Formula	Space group	System	experiment	Method	Remark	Result
CaAu₂GaGe(100)	P4/nmm	4.3 Å film	-	r2SCAN	-	mean distance to the nearest neighbour 2.605 Å; distance between the film's outermost nuclei 2.677 Å; shortest distance between two atoms 2.475 Å
lanthanum orthoniobate	P2/c	-	-	SevenNet-0 (machine-learned potential)	-	formation energy -3.13 eV per atom
Zn5SSe3Te	R3m	-	-	PBEsol	-	elastic constant C13 37.34 GPa; elastic constant C33 116.9 GPa; elastic constant C44 24.41 GPa; Poisson's ratio (Hill average) 0.304; longitudinal speed of sound in a polycrystal 4.375 km/s; transverse speed of sound in a polycrystal 2.321 km/s
Sr2Ga3	Fdd2	(100) surface, 7.8 Å film	-	SG4	-	work function 2.46 eV
CaAgRhH₆	F4̄3m	Ir_Rh, 1 in 4	-	HSE06	-	computed widest gap near the Fermi level 3.341 eV; computed gap between filled and empty levels 3.341 eV
L12 UIr₃	-	-	a = 4.037 Å (X-ray powder diffraction)	r2SCAN	-	lattice constant a 4.024 Å; density 20.76 g/cm³; mean distance to the nearest neighbour 2.846 Å; shortest distance between two atoms 2.846 Å
TiTa₂Ru₅Al₂(110)	P4/mmm	8.7 Å film	-	HSE06	-	computed band gap 0.00 eV
ScMnPd₆	P4/mmm	Cu_Mn, 1 in 4	-	r2SCAN	-	lattice constant a 3.935 Å; lattice constant c 7.892 Å; mean distance from the doped site to its 12 nearest neighbours 2.754 Å; change in volume per atom -0.508 %
BaCa3Pd	I4mm	(100) surface, 8.6 Å film	-	r2SCAN	-	work function 2.64 eV
rhenium(III) iodide	P2₁/m	Mn_Re (7-fold site), 1 in 6	-	r²SCAN+rVV10	-	lattice constant a 8.801 Å; lattice constant b 11.40 Å; lattice constant c 9.234 Å; mean distance from the doped site to its 7 nearest neighbours 2.684 Å; change in volume per atom -1.138 %
EuAu₅	P6/mmm	-	ordered moment 7 μB (single crystal, for Eu, 2 K, saturation magnetisation)	r2SCAN	-	density of states within about 0.4 eV of the Fermi level 1.369 states/eV per atom; spin polarisation near the Fermi level 77.84 %; largest spin moment on one atom 6.523 μB
Pd₄Ag₃Ga(100)	I4/mmm	10.4 Å film	-	HSEsol	-	computed band gap 0.00 eV
BaAuZn2Si	I4mm	-	-	TASK	-	density of states within about 0.2 eV of the Fermi level 0.320 states/eV per atom
lead(IV) oxide(001)	Pnma	11.3 Å film	-	r2SCAN	-	computed smallest direct gap 0.455 eV
TaNb3Ru4	I4/mmm	-	-	optB88-vdW	doubtful: it includes the strain energy of another functional's geometry	energy of mixing from TaRu and NbRu in the P4/mmm structure 0.164 meV/atom
Nb₂Fe	I4/mcm	-	-	PBEsol	-	bulk modulus 212 GPa
ordered Zr₀.₇₅Ti₀.₂₅Te₂	R3̄m	two-dimensional crystal, 1 layer	-	r²SCAN+D3(BJ)	doubtful	density of states within about 0.2 eV of the Fermi level 0.208 states/eV per atom
CaAu₂Zn₂Ga₂	R3̄m	-	-	MS0	-	density of states within about 0.4 eV of the Fermi level 0.341 states/eV per atom
TaRu₃	C2/m	neutral V_Ru (site 3 of 3), 32-atom cell	-	PBEsol	-	density of states within about 0.4 eV of the Fermi level 1.065 states/eV per atom
Li₉Mg₂CoO₃	P3̄m1	-	-	r2SCAN	-	net magnetic moment 0.03 μB per atom
HfMoO₅	C2/c	-	-	r²SCAN+D3(BJ)	doubtful	hole mass (harmonic mean over directions) 0.634 m_e
ordered Cd₀.₅Hg₀.₅S(100)	Pna2₁	3.6 Å film	-	HSE06	-	surface energy 0.20 J/m²
Sc6AlN7	R-3	P substituting for N (next to 6 Sc), 1 in 14	-	r²SCAN+D3(BJ)	-	substitution energy 4.02 eV
corundum-type indium sesquioxide	-	-	In2O3 (Ia-3): band gap 2.6 eV	HSE06	-	computed smallest direct gap 2.781 eV
Ba₂GeO₂Te₂(010)	P2₁/m	12.8 Å film	-	HSE03	-	electron affinity 3.43 eV
Y₃CuAl₃Si₂(101̄0)	P6̄2m	5.9 Å film	-	LDA	-	density of states within about 0.2 eV of the Fermi level 0.333 states/eV per atom
Ti₃Mo₂Ni	P4/mmm	Zr_Ti (14-fold site), 8.33% Zr	-	r2SCAN	-	density of states within about 0.4 eV of the Fermi level 1.055 states/eV per atom
LuPtAs	P6₃/mmc	Au_Pt, 1 in 12	-	r²SCAN+rVV10	-	density of states within about 0.4 eV of the Fermi level 0.225 states/eV per atom
Be3ZnSeTe3	Pmm2	-	-	PET-MAD-S 1.6 (machine-learned potential)	-	volume 22.6 Å³ per atom
V₄AuAlC₂(112̄0)	P6̄m2	5.8 Å film	-	r2SCAN	-	mean distance to the nearest neighbour 2.128 Å; distance between the film's outermost nuclei 4.532 Å; shortest distance between two atoms 1.884 Å
Ba₃SnCl₂(100)	Immm	9.5 Å film	-	LDA	-	surface energy 0.70 J/m²
Ta₃RuSe₈	Cm	I_Se (site 2 of 4), 1 in 16	-	r²SCAN+rVV10	doubtful: a reported test of magnetic order or of stability may not show what is said of it	density of states within about 0.4 eV of the Fermi level 0.291 states/eV per atom